First-principles data

* diamond cubic silicon, Au in an interstitial position, charge +1, atom: Si with 4 Si at 2.32 to 2.57 Å and 1 Au at 2.45 Å, 2.4 Å from the defect: HSE06 ΔSCF on r2SCAN geometries (remark: such values missed their lab check; one k-point can split like atoms by about 0.3 eV; the frozen core may make Si's shifts 10 to 20% too large) core-level Si 2p binding-energy shift (relative to the perfect crystal) 0.61 eV
* 8-formula-unit anatase TiO2 cell containing 2 substitutional La_Ti and 2 interstitial H_i, energetically most favorable arrangement found, stress-free (P-1), referred to the ideal anatase cell with a ≤ b: PBEsol on r2SCAN+rVV10 geometries (remark: this method missed its lab check; the anatase cell is partly reconstructed) optical permittivity along a 5.52, optical permittivity along b 5.12, optical permittivity along c 4.90
* non-crystalline In-Ga oxide of metal composition In:Ga = 3:1, O atom (bonded to 3 In and 1 Ga; 2.89 Å from the defect) at an O vacancy holding one H (charge +1; as H on metal; the missing O was bonded to 2 In and 2 Ga; nearest metals Ga at 2.0 Å, In at 2.1 Å, Ga at 2.3 Å, In at 2.7 Å and Ga at 3.3 Å): LAK on r2SCAN geometries (remark: such values missed their lab check; a learned potential made the glass) quadrupole coupling C_Q of ¹⁷O -4.02 MHz
* amorphous InGaZnO4 quenched at 3 K/ps, Zn atom (bonded to 4 O; 3.08 Å from the defect) at an O vacancy holding one H (charge +1; as H on metal; the missing O was bonded to 1 Ga and 3 Zn; nearest metals Ga at 1.8 Å, Zn at 1.9 Å, Zn at 2.9 Å, Zn at 3.1 Å and Ga at 3.3 Å): LAK on r2SCAN geometries (remark: such values missed their lab check; a learned potential made the glass; includes a lasting rearrangement of the glass) quadrupole coupling C_Q of ⁶⁷Zn -22.4 MHz
* Pca2_1 HfO2:(La,Ce) with 12.5% La and 6.25% Ce on the cation sublattice and 3.12% charge-compensating V_O on the O sublattice, cell relaxed to zero stress, single Hf26La4Ce2O62 SQS, all units switched together via the tetragonal structure: r2SCAN+rVV10 (remark: not checked against measurements; the polar phase is strongly distorted; the tetragonal structure is distorted; the reversed state isn't stable) barrier to reach the tetragonal phase 20.3 meV per formula unit
* NH3 on an otherwise clean Nb(110) surface, molecularly adsorbed at 0.81 per nm²: r2SCAN+rVV10 (remark: this method missed its lab check) adsorption energy (negative if bound) -1.11 eV
* D022 Pd3Nb: r2SCAN lattice constant a 3.901 Å, lattice constant c 8.026 Å [measured: a = 3.87, c = 7.96 Å (diffraction)]
* amorphous Al2O3 with 7.2 OH per nm², N atom (bonded to 2 C) of intact adsorbed 1,2,4-triazole, coverage 0.90 per nm²: PBEsol ΔSCF on r2SCAN+rVV10 geometries (remark: not checked against measurements; one small patch, and a learned potential made the glass; the surface is metastable, as it has a lower form) core-level N 1s binding-energy shift (relative to N bonded to 2 C in gaseous triazole) -0.24 eV
* a free-standing (112) film of 6 cation layers cut from anatase (I41/amd) TiO2, bare: HSE06 on r2SCAN+rVV10 geometries (remark: not checked against measurements; the k-mesh can miss a band edge) ionisation energy (mean of both faces) 8.94 eV, electron affinity (mean of both faces) 5.09 eV, computed band gap (counting any surface states) 3.84 eV
* clean Co(0001), surface Co atom (bonded to H and 9 Co; level with the adsorbate-free surface's top heavy atom; one of 3 alike) beside reacted HBr (split into Br (on Co) and H (on Co)), areal coverage of 1.19 per square nanometer: r2SCAN on r2SCAN+rVV10 geometries (remark: other products may be lower) Bader charge of Co (ground state) 0.09 e, Bader charge of Co (with the core hole, counting its charge) -0.03 e, local spin moment of Co (ground state) 1.81 μB, local spin moment of Co (with the core hole) 0.49 μB
* the reaction CH2C* → CHC* + H* on Al-terminated θ-CuAl2(001): harmonic transition-state theory on rev-vdW-DF2 (remark: this method missed its lab check on barriers; the surface itself rearranges) log10 of the backward rate constant in s⁻¹ (300 °C, per site at unit coverages) 8.2
* ruthenium (Fm-3m), gallium replacing ruthenium at the intrinsic stacking fault on the (111) plane: r2SCAN (VASP) relaxation volume (far from the fault) 1.3 Å³